Calculated properties

Experiment gives LiIr (P-6m2) a volume of 13.36 Å³/atom (diffraction).
Task: estimate the r2SCAN result for LiIr (space group #160).
Answer: volume per atom 13.2 Å^3/atom

Q: What does optB86b-vdW give for Li₂H (space group #164)?
A: The volume per atom is 11.6 Å^3/atom.